DFT results

With rVV10, we obtain for SnSb in R3m an elastic stiffness coefficient c33 of 42.52 GPa, an elastic stiffness coefficient c44 of 9.90 GPa and a ν_H of 0.303. With evGW@r2SCAN, we obtain for XeF4 in I4/m (at 4 GPa) a calculated E_g of 8.0 eV. Calculations on GaAl3P4 in Pmm2 with DD-RSH-CAM yield a calculated E_g of 2.3 eV. With r²SCAN, we obtain for BeMg2SeTe2 in Imm2 (+2.4% biaxial strain in the (010) plane, other dimensions held) a strong-absorption edge at α = 10 × 10⁴ cm⁻¹ of 3.925 eV, a reflectance (589 nm) of 18.79 %, a 589 nm refractive index of 2.530, a 589 nm extinction coefficient of 0.000, a 193 nm refractive index of 1.932 and a 193 nm extinction coefficient of 2.328. Calculations on Hf2TiSe3Te3 in Cm with LDA yield a density of electronic states g(E) within roughly 0.2 eV on either side of the Fermi level of 0.285 states/eV per atom. With HSE06, we obtain for Ti3V3MoCo in Fmmm (remark: doubtful: it includes the strain energy of another functional's geometry) a ΔH_f of 0.1 eV atom⁻¹. With PET-OMAD-S (machine-learned potential), we obtain for Sn2Hg2SeTe3 in Cmmm a bulk elastic modulus of 49 GPa. With PBEsol, we obtain for RhPd3 in Pmmm (remark: doubtful) a density of electronic states g(E) within roughly 0.2 eV on either side of the Fermi level of 1.897 states/eV per atom and a largest atomic spin magnetic moment of 0.368 μB. With r²SCAN, we obtain for LuNiF5 in C2/c a net magnetization of 0.3 μ_B/atom. With LDA, we obtain for HgZnTe2 in P63mc (remark: doubtful: so small a gap may close between the k-points) a calculated E_g of 0.1 eV. Calculations on Zn2InBi2 in I4/mmm with HSEsol+SOC yield a calculated E_g of 0.0 eV. With SevenNet-0 (machine-learned potential), we obtain for SrBi2NbO6 in R3 (remark: doubtful: it relaxed to a cell whose proportions differ from the given one's by over 8%) an average volume per atom of 16 Å^3/atom. With PBEsol, we obtain for La2CoO4 in Cmce (ferromagnetic (001) planes stacked antiferromagnetically) an average volume per atom of 13 Å^3/atom. As measured, La2CoO4 (Cmce) has a volume of 13.50 Å³/atom (diffraction). With PBEsol, we obtain for Ga4AlBAs4Sb2 in Cm a ΔH_f of -0.1 eV atom⁻¹. With HSE06, we obtain for VPt3 in Pmmn an average volume per atom of 14 Å^3/atom. In the lab, VPt3 (Pm-3m) shows a volume of 14.49 Å³/atom (diffraction). Calculations on K2AgBr7 in I4/mmm with LAK yield an average electron effective mass of 0.22 m_e. With BEEF-vdW, we obtain for Li2CdSiS2Se2 in Pm a ΔH_f of -0.9 eV atom⁻¹. With PET-MAD-S 1.6 (machine-learned potential), we obtain for Cs2TiClBr5 in I4mm a modulus of rigidity (Hill average) of 6.57 GPa, an E_Hill of 16.74 GPa, an elastic stiffness coefficient c11 of 22.83 GPa, an elastic stiffness coefficient c12 of 6.64 GPa, an elastic stiffness coefficient c13 of 9.36 GPa and an elastic stiffness coefficient c33 of 15.65 GPa. Calculations on Ga4SiC4 in P63mc (-0.75% biaxial strain in the (0001) plane) with PBEsol yield a m_h* (harmonic average over directions) of 0.488 m_e and a mean in-plane stress σ_∥ (positive = tensile) of -3.492 GPa. With r²SCAN, we obtain for NiSi2P3 in Imm2 (uniaxial strain ∥ [001]: +3%, transverse dimensions constant) a density of electronic states g(E) within roughly 0.2 eV on either side of the Fermi level of 0.207 states/eV per atom, a strain energy per atom of 8.752 meV/atom and an axial stress under uniaxial loading (tensile positive) of 5.519 GPa. With HSE06, we obtain for Au4Ag4Cd in I4/mmm an average volume per atom of 18 Å^3/atom. With r²SCAN, we obtain for LaCoIr in Imma (pressurized to 5 GPa) a lowest zone-center optical phonon frequency (negative if imaginary) of 71.81 cm⁻¹. With DD-r2SCANH, we obtain for SrZrTeO6 in P312 a calculated min. direct gap of 6.059 eV. Calculations on Pd3Ag2Pb in Cmmm with PBEsol yield a bulk elastic modulus of 142 GPa. Calculations on GaAl5P4As2 in Cm with PBEsol (remark: doubtful) yield an average electron effective mass of 0.23 m_e. Calculations on h-BN (under uniaxial strain of -1.2% in the [1-100] direction) with r2SCAN+rVV10 (remark: doubtful) yield a m_h* (harmonic average over directions) of 1.010 m_e. With HSE06, we obtain for AlGaNb2O8 in Cm a calculated E_g of 5.0 eV. Calculations on TiTaNbCo in F-43m (at the lattice parameters of TiTaMoCo) with r2SCAN+SOC yield a calculated E_g of 0.0 eV. With rMS-RPBEl, we obtain for C5H5NO3S in P21/c (pressurized to 6 GPa) (remark: doubtful) a m_h* (harmonic average over directions) of 5.516 m_e. Calculations on Y2Sc2InN5 in C2/m with PBEsol yield a m_h* (harmonic average over directions) of 0.488 m_e, a median of the optical transition energies of 4.689 eV and a ΔE relative to the Imm2 configuration of -6.318 meV/atom. With PET-OMat-S (machine-learned potential), we obtain for NaYIn2I6 in R3 a ΔH_f of -1.1 eV atom⁻¹. Calculations on ε-TaN in P-62m with r²SCAN yield a density ρ of 14.18 g cm⁻³, an average distance from each atom to its closest neighbor of 2.085 Å, a unit cell dimension a of 5.210 Å, a c-axis lattice parameter of 2.913 Å and a min. NN distance for Ta of 2.043 Å. Experimentally, it has a density of 14.1 g/cm³ (hexagonal, directly measured, not X-ray density) and a = 5.185, c = 2.908 Å (ε, hexagonal, powder, Debye-Scherrer X-ray diffraction).